First-principles data

Crystal	Space group	System	Functional	Remark	Result	measured
PdCo2Si6 (palladium cobalt silicide)	P-3m1	(10-10) slab, thickness t = 9.8 Å	PBEsol	doubtful	density of states within about 0.2 eV of the Fermi level 0.437 states/eV per atom	-
cubic argentous oxide(111)	-	thickness t = 8.2 Å	PBE+D3(BJ)	-	electron affinity 4.46 eV	-
h-tungstic oxide(11-20)	P6/mmm	thickness t = 12.4 Å	PBEsol	-	computed band gap 0.00 eV	WO3 (P6/mmm): band gap 2.81 eV (nanostructure, UV-vis diffuse reflectance)
4H(b)-tantalum(IV) selenide	-	atomically thin sheet, 1 ML	PBE+D3(BJ)	-	cleavage energy 0.68 J/m²	-
HfNb2Mo3N6 (hafnium niobium molybdenum nitride)	P-62m	-	LDA	-	density of states within about 0.4 eV of the Fermi level 0.350 states/eV per atom	-
LaYO3 (lanthanum yttriate)	P1	neutral interstitial H atom (H_i), 30-atom simulation cell	HSE06@PBE	-	computed widest gap near the Fermi level 4.154 eV; computed gap between filled and empty levels 0.803 eV; net spin moment of the cell 1 μB; largest spin moment on one atom 0.050 μB	-
KF (potassium fluoride)	-	(001)-oriented film, thickness ≈ 14 Å, Ag substituted for the outermost K	PBE	-	computed smallest direct gap 2.596 eV	-
MgS (magnesium monosulfide)	P6_3mc	(10-10) slab, thickness t = 10.3 Å	HSE06@PBE	-	computed smallest direct gap 3.682 eV	-
PtPdSi2 (platinum palladium silicide)	Pmc2_1	(010) slab, thickness t = 6.0 Å	PBEsol	-	work function 4.94 eV	-
CdBaPF(100)	P4/nmm	thickness t = 8.6 Å	PBEsol	-	mean distance to the nearest neighbour 2.552 Å; distance between the film's outermost nuclei 6.484 Å; shortest distance between two atoms 2.485 Å	-
AlGa4P2As3(11-20)	R3m	thickness t = 7.9 Å	PBEsol	-	ionization energy 5.19 eV	-
In4Te3 (tetraindium tritelluride)	R-3m	(10-11) slab, thickness t = 3.7 Å	LDA	doubtful	density of states within about 0.2 eV of the Fermi level 0.459 states/eV per atom	-
Fe-Pt-Ni compound Fe2PtNi3	P4/mmm	(110) slab, thickness t = 3.6 Å	WC	-	density of states within about 0.2 eV of the Fermi level 1.094 states/eV per atom; spin polarisation near the Fermi level -65.40 %; largest spin moment on one atom 3.064 μB	-
2H-stannic sulfide	-	atomically thin sheet, 5 monolayers	HSEsol	-	computed band gap 2.10 eV	SnS2 (P-3m1): band gap 2.27 eV (monolayer)
BiSb3Se2Te4	-	atomically thin sheet	TPSS	-	electron affinity 4.40 eV	-
Al3As2Sb	P3m1	neutral As vacancy (site 1 of 4), 36-atom cell, from the pure elements	PBE	-	formation energy 3.99 eV	-